| crystal | symmetry | system | method | result | lab value |
|---|---|---|---|---|---|
| CdHgS2 | P-4m2 | - | PBEsol | elastic constant C33 72.03 GPa; elastic constant C44 24.83 GPa; Poisson's ratio (Hill average) 0.375; longitudinal speed of sound in a polycrystal 3.652 km/s; transverse speed of sound in a polycrystal 1.633 km/s; elastic Debye temperature 187.2 K | - |
| Hf₂ZrTiN₄ | P4mm | - | PBEsol | elastic constant C33 597.4 GPa; elastic constant C44 129.5 GPa; Poisson's ratio (Hill average) 0.247; longitudinal speed of sound in a polycrystal 6.952 km/s; transverse speed of sound in a polycrystal 4.027 km/s; elastic Debye temperature 597.0 K | - |
| RbScS₂ | R3̄m | - | PBEsol | elastic constant C33 103.3 GPa; elastic constant C44 32.80 GPa; Poisson's ratio (Hill average) 0.243; longitudinal speed of sound in a polycrystal 5.265 km/s; transverse speed of sound in a polycrystal 3.068 km/s; elastic Debye temperature 353.5 K | - |
| Hf₂ZrC₂N | P3m1 | - | r²SCAN | elastic constant C33 498.2 GPa; elastic constant C44 197.1 GPa; Drude plasma energy (mean over directions) 5.369 eV; Drude plasma energy (in the basal plane) 5.839 eV; Drude plasma energy (along c) 4.277 eV; resistivity times mean free path, ρλ (mean over directions) 16.11 10⁻¹⁶ Ω m² | - |
| MgZnSSe | P3m1 | -1% biaxial strain in the (0001) plane | PBEsol | elastic constant C33 117.0 GPa; elastic constant C44 16.01 GPa; energy relative to the unstrained cell 1.818 meV/atom; mean in-plane stress, positive in tension -1.104 GPa; Poisson's ratio (Hill average) 0.349; longitudinal speed of sound in a polycrystal 4.921 km/s | - |
| BeTiSi | P6₃/mmc | - | LDA | elastic constant C33 195.8 GPa; elastic constant C44 135.4 GPa; Poisson's ratio (Hill average) 0.199; longitudinal speed of sound in a polycrystal 8.841 km/s; transverse speed of sound in a polycrystal 5.419 km/s; elastic Debye temperature 776.1 K | - |
| mixed-valence perovskite CsAuBr₃ | - | - | PBEsol | elastic constant C33 32.49 GPa; elastic constant C44 4.39 GPa; Poisson's ratio (Hill average) 0.319; longitudinal speed of sound in a polycrystal 2.135 km/s; transverse speed of sound in a polycrystal 1.100 km/s; elastic Debye temperature 114.4 K | - |
| rutile-type osmium dioxide | - | under 7.5 GPa pressure | PBEsol | elastic constant C33 753.6 GPa; elastic constant C44 100.3 GPa; Poisson's ratio (Hill average) 0.393 | - |
| β-cristobalite silica | I4̄2d | biaxially strained by +0.75% in the (001) plane | PBEsol | elastic constant C33 80.43 GPa; elastic constant C44 20.93 GPa; energy relative to the unstrained cell 0.130 meV/atom; mean in-plane stress, positive in tension 0.311 GPa; Poisson's ratio (Hill average) 0.053; longitudinal speed of sound in a polycrystal 5.330 km/s | unstrained SiO2 (amorphous): Poisson's ratio 0.17 (glass), longitudinal speed of sound 5968 m/s (293 K) |
| rhombohedral silver antimony telluride | - | - | PBEsol | elastic constant C33 75.87 GPa; elastic constant C44 30.47 GPa; Poisson's ratio (Hill average) 0.341; longitudinal speed of sound in a polycrystal 3.469 km/s; transverse speed of sound in a polycrystal 1.703 km/s; elastic Debye temperature 189.8 K | AgSbTe2 (alloy, Fm-3m): longitudinal speed of sound 2.758 km/s (97% dense, ultrasonic pulse-echo), transverse speed of sound 1.629 km/s (97% dense, ultrasonic pulse-echo) |
| MgZnSe2 | R-3m | - | PBEsol | elastic constant C33 132.8 GPa; elastic constant C44 32.42 GPa; Poisson's ratio (Hill average) 0.296; longitudinal speed of sound in a polycrystal 4.719 km/s; transverse speed of sound in a polycrystal 2.540 km/s; elastic Debye temperature 314.7 K | - |
| HgZnS2 | R3m | - | PBEsol | elastic constant C33 121.2 GPa; elastic constant C44 20.54 GPa; Poisson's ratio (Hill average) 0.349; longitudinal speed of sound in a polycrystal 3.954 km/s; transverse speed of sound in a polycrystal 1.905 km/s; elastic Debye temperature 226.8 K | - |
| ScGaPAs | R3m | on the lattice of InGaPAs | LDA | elastic constant C33 117.7 GPa; elastic constant C44 0.94 GPa; Poisson's ratio (Hill average) 0.445 | - |
| matlockite-type BaFI | - | - | PBEsol | elastic constant C33 34.93 GPa; elastic constant C44 21.39 GPa; Poisson's ratio (Hill average) 0.284; longitudinal speed of sound in a polycrystal 3.172 km/s; transverse speed of sound in a polycrystal 1.743 km/s; elastic Debye temperature 190.5 K | C33 31.9 GPa (sound velocities), C44 19.2 GPa (sound velocities) |
| GaInN2 | R-3m | - | PBEsol | elastic constant C33 415.8 GPa; elastic constant C44 108.0 GPa; Poisson's ratio (Hill average) 0.266; longitudinal speed of sound in a polycrystal 6.569 km/s; transverse speed of sound in a polycrystal 3.711 km/s; elastic Debye temperature 552.7 K | - |
| CdSc2Se4 | I-4 | - | PBEsol | elastic constant C33 29.63 GPa; elastic constant C44 11.50 GPa; Poisson's ratio (Hill average) 0.341; longitudinal speed of sound in a polycrystal 2.774 km/s; transverse speed of sound in a polycrystal 1.364 km/s; elastic Debye temperature 149.1 K | - |
| rhombohedral Al4C3 | R-3m | - | PBEsol | elastic constant C33 370.0 GPa; elastic constant C44 105.2 GPa; Poisson's ratio (Hill average) 0.220; longitudinal speed of sound in a polycrystal 10.33 km/s; transverse speed of sound in a polycrystal 6.195 km/s; elastic Debye temperature 904.6 K | - |
| ScInN₂ | R3m | - | PBEsol | elastic constant C33 228.2 GPa; elastic constant C44 35.12 GPa; Poisson's ratio (Hill average) 0.354; longitudinal speed of sound in a polycrystal 6.211 km/s; transverse speed of sound in a polycrystal 2.954 km/s; elastic Debye temperature 402.7 K | - |
| w-boron nitride | - | - | PBE | elastic constant C33 1009 GPa; elastic constant C44 330.8 GPa; Poisson's ratio (Hill average) 0.117; Vickers hardness (empirical estimate) 57.78 GPa; longitudinal speed of sound in a polycrystal 15.98 km/s; transverse speed of sound in a polycrystal 10.53 km/s | Knoop hardness 34 GPa (wurtzite (w-BN)), longitudinal speed of sound 16 km/s (wurtzite, orientational average, inelastic X-ray scattering), transverse speed of sound 11450 m/s (wurtzite, orientational average, inelastic X-ray scattering); BN (cubic, F-43m): Poisson's ratio 0.12 |
| alpha-gallium oxide | - | under 6 GPa pressure | PBEsol | elastic constant C33 365.7 GPa; elastic constant C44 89.68 GPa; Poisson's ratio (Hill average) 0.317; longitudinal speed of sound in a polycrystal 7.619 km/s; transverse speed of sound in a polycrystal 3.942 km/s; elastic Debye temperature 620.6 K | Ga2O3 (C2/m) at ambient pressure: Debye temperature 562 K (single crystal, from elastic constants measured by resonant ultrasound spectroscopy); Ga2O3 (β, C2/m) at ambient pressure: Poisson's ratio 0.295 (Voigt average from measured single-crystal stiffnesses) |
| tin dioxide | P3̄m1 | - | PBE+D3(BJ) | elastic constant C33 33.73 GPa; elastic constant C44 7.53 GPa; Poisson's ratio (Hill average) 0.262 | SnO2 (P42/mnm): Poisson's ratio 0.291 (polycrystal, 293 K) |
| In₂AlP₃ | I4̄m2 | - | PBEsol | elastic constant C33 102.0 GPa; elastic constant C44 47.29 GPa; Poisson's ratio (Hill average) 0.289; Vickers hardness (empirical estimate) 5.429 GPa; longitudinal speed of sound in a polycrystal 5.435 km/s; transverse speed of sound in a polycrystal 2.962 km/s | - |
| W₂RhAl₅ | P4/mmm | - | PBEsol | elastic constant C33 269.7 GPa; elastic constant C44 95.83 GPa; Poisson's ratio (Hill average) 0.308; longitudinal speed of sound in a polycrystal 5.670 km/s; transverse speed of sound in a polycrystal 2.987 km/s; elastic Debye temperature 405.4 K | - |
| InGaP₂ | P3m1 | uniaxial strain ε = +3.6% along [0001] | PBEsol | elastic constant C33 143.4 GPa; elastic constant C44 31.62 GPa; energy relative to the unstrained cell 12.39 meV/atom; uniaxial stress, positive in tension 5.026 GPa; Poisson's ratio (Hill average) 0.249; longitudinal speed of sound in a polycrystal 5.157 km/s | - |
| HfTi₂C₃ | P3̄m1 | - | PBEsol | elastic constant C33 481.5 GPa; elastic constant C44 194.3 GPa; Drude plasma energy (mean over directions) 3.595 eV; Drude plasma energy (in the basal plane) 3.517 eV; Drude plasma energy (along c) 3.746 eV; resistivity times mean free path, ρλ (mean over directions) 24.14 10⁻¹⁶ Ω m² | - |
| Sc₃AlN₄ | I4/mmm | biaxially strained by +1% in the (001) plane | PBEsol | elastic constant C33 446.7 GPa; elastic constant C44 178.9 GPa; energy relative to the unstrained cell 2.627 meV/atom; mean in-plane stress, positive in tension 4.158 GPa; Poisson's ratio (Hill average) 0.194; longitudinal speed of sound in a polycrystal 9.941 km/s | - |
| TiSiC₂ | P4̄m2 | - | LDA | elastic constant C33 319.8 GPa; elastic constant C44 51.63 GPa; Poisson's ratio (Hill average) 0.360; longitudinal speed of sound in a polycrystal 8.801 km/s; transverse speed of sound in a polycrystal 4.116 km/s; elastic Debye temperature 614.5 K | - |
| InAlN₂ | R3̄m | - | PBEsol | elastic constant C33 469.1 GPa; elastic constant C44 121.4 GPa; Poisson's ratio (Hill average) 0.240; longitudinal speed of sound in a polycrystal 7.635 km/s; transverse speed of sound in a polycrystal 4.463 km/s; elastic Debye temperature 674.5 K | - |
| delafossite copper gallium oxide | - | under 15 GPa pressure | PBEsol | elastic constant C33 644.3 GPa; elastic constant C44 18.54 GPa; Poisson's ratio (Hill average) 0.381 | - |
| beryllium oxide | P4₂/mnm | - | PBEsol | elastic constant C33 461.9 GPa; elastic constant C44 129.0 GPa; Poisson's ratio (Hill average) 0.243; longitudinal speed of sound in a polycrystal 11.39 km/s; transverse speed of sound in a polycrystal 6.638 km/s; elastic Debye temperature 1138 K | BeO (P63mc): Poisson's ratio 0.26 (ceramic, 99.5% BeO), Debye temperature 1200 K (calorimetric, from low-temperature specific heat); BeO (wurtzite, P63mc): longitudinal speed of sound 12.157 km/s (298 K, Hill average from single-crystal constants, ultrasonic pulse), transverse speed of sound 7.411 km/s (298 K, Hill average from single-crystal constants, ultrasonic pulse) |
| TaWMoN₃ | P3m1 | - | PBEsol | elastic constant C33 741.5 GPa; elastic constant C44 133.9 GPa; Drude plasma energy (mean over directions) 5.582 eV; Drude plasma energy (in the basal plane) 5.839 eV; Drude plasma energy (along c) 5.029 eV; resistivity times mean free path, ρλ (mean over directions) 8.328 10⁻¹⁶ Ω m² | - |
| WMoC | I4̄m2 | - | PBEsol | elastic constant C33 519.0 GPa; elastic constant C44 160.8 GPa; Poisson's ratio (Hill average) 0.250; longitudinal speed of sound in a polycrystal 6.556 km/s; transverse speed of sound in a polycrystal 3.784 km/s; elastic Debye temperature 544.0 K | - |